compound	space group	system	theory	remark	result	measured
indium monobismuthide	P4/nmm, No. 129	ε_[001] = -2.4%, uniaxial	PBEsol+SOC	doubtful	average DOS within approximately ±0.2 eV of the Fermi level 0.221 states/eV per atom	-
La2PbSnO6	P4/mmm	-	DFT (r2SCAN)	doubtful: the average over energy may be far from the value at the Fermi level itself, and can even change the other way	average DOS within approximately ±0.2 eV of the Fermi level 1.535 states/eV per atom	-
TlGaSb2	P4/mmm, No. 123	-	SCAN	doubtful: the k-mesh, or the interpolation on it, may be too coarse	average DOS within approximately ±0.2 eV of the Fermi level 0.394 states/eV per atom; mean magnitude of the group velocity on the Fermi surface 7.470 10⁵ m/s	-
In4BAsSb4	R-3m, No. 166	-	SCAN	-	average DOS within approximately ±0.2 eV of the Fermi level 0.484 states/eV per atom	-
CoPtAgAl	F-43m, No. 216	lattice parameters set to RuPtAgAl values	DFT (r2SCAN)	-	average DOS within approximately ±0.2 eV of the Fermi level 0.408 states/eV per atom; mean magnitude of the group velocity on the Fermi surface 8.206 10⁵ m/s; spin polarization near EF -24.59 %; maximum site-projected spin moment 1.819 μB	-
Ba3CaN2O	P4/mmm, No. 123	-	DFT-PBEsol	-	average DOS within approximately ±0.2 eV of the Fermi level 0.638 states/eV per atom	-
NiCu2Ag	P4/mmm, No. 123	lattice parameters set to NiCu2Zn values	DFT-PBEsol	-	average DOS within approximately ±0.2 eV of the Fermi level 0.512 states/eV per atom; maximum site-projected spin moment 0.000 μB	-
WRuCuAl	Pmmm, No. 47	P = 7.5 GPa	WC	-	average DOS within approximately ±0.2 eV of the Fermi level 0.460 states/eV per atom; mean magnitude of the group velocity on the Fermi surface 5.225 10⁵ m/s	-
germanium	-	2D slab	DFT (r2SCAN)	-	average DOS within approximately ±0.2 eV of the Fermi level 0.102 states/eV per atom; mean 2D Young's modulus 58.54 N/m	-
Pt3PdGe2Si2	Pm	at 2 GPa	DFT (LDA)	-	average DOS within approximately ±0.2 eV of the Fermi level 0.243 states/eV per atom	-
LaLiGa3	I-4m2, No. 119	-	DFT (LDA)	-	average DOS within approximately ±0.2 eV of the Fermi level 0.305 states/eV per atom	-
Ag5CuSn2	Pm, No. 6	-	r2SCAN+SOC	-	average DOS within approximately ±0.2 eV of the Fermi level 0.260 states/eV per atom	-
SiAl6	C2/m, No. 12	lattice parameters set to GaAl6 values	DFT-PBE	doubtful: the k-mesh, or the interpolation on it, may be too coarse	average DOS within approximately ±0.2 eV of the Fermi level 0.400 states/eV per atom	-
TaNb2V2N5	R3m, No. 160	-	r2SCAN+rVV10	-	average DOS within approximately ±0.2 eV of the Fermi level 0.625 states/eV per atom	-
rocksalt niobium(IV) carbide	-	-	DFT-PBEsol	-	average DOS within approximately ±0.2 eV of the Fermi level 0.360 states/eV per atom; mean magnitude of the group velocity on the Fermi surface 8.209 10⁵ m/s; isotropic shear modulus μ (Hill approximation) 217.5 GPa; Young's modulus (Voigt–Reuss–Hill average) 533.0 GPa; single-crystal elastic constant C11 726.2 GPa; single-crystal elastic constant C12 121.8 GPa	shear modulus = 188 GPa (B1, 300 K), Young's modulus = 580 GPa, C11 = 620 GPa (rock salt, single crystal), C12 = 200 GPa (rock salt, single crystal)
B2 NiZn	-	-	LAK	-	average DOS within approximately ±0.2 eV of the Fermi level 0.598 states/eV per atom; mean magnitude of the group velocity on the Fermi surface 4.484 10⁵ m/s	-
HfZr3Si4	Pm, No. 6	-	MS2	-	average DOS within approximately ±0.2 eV of the Fermi level 0.238 states/eV per atom	-
VSn2	P6_422, No. 181	ε_[0001] = +3.6%, uniaxial	r2SCAN+rVV10	-	average DOS within approximately ±0.2 eV of the Fermi level 0.237 states/eV per atom; spin polarization near EF -94.42 %; maximum site-projected spin moment 1.170 μB	-
CsSrAl7Ge	P4mm	-	DFT-PBE	doubtful	average DOS within approximately ±0.2 eV of the Fermi level 0.307 states/eV per atom	-
TaMoSe4	-	2D slab	PBE+rVV10L	-	average DOS within approximately ±0.2 eV of the Fermi level 0.600 states/eV per atom	-
NaAu2	Fd-3m, No. 227	P = 10 GPa	LDA (VWN)	doubtful	average DOS within approximately ±0.2 eV of the Fermi level 0.211 states/eV per atom	-
SnCd2Se2Te	P-3m1	-	DFT-PBEsol	-	average DOS within approximately ±0.2 eV of the Fermi level 0.132 states/eV per atom	-
CoPtSi2	Pmc21	+2.25% biaxial strain in the (001) plane, other dimensions held	vdW-DF-cx	-	average DOS within approximately ±0.2 eV of the Fermi level 0.208 states/eV per atom	-
B2 AuZn	-	-	DFT (LDA)	-	average DOS within approximately ±0.2 eV of the Fermi level 0.228 states/eV per atom; mean magnitude of the group velocity on the Fermi surface 14.91 10⁵ m/s; isotropic shear modulus μ (Hill approximation) 23.69 GPa; Young's modulus (Voigt–Reuss–Hill average) 67.71 GPa; single-crystal elastic constant C11 164.0 GPa; single-crystal elastic constant C12 155.7 GPa	C11 = 141.8 GPa (single crystal, ultrasonic pulse echo), C12 = 133.9 GPa (single crystal, experiment)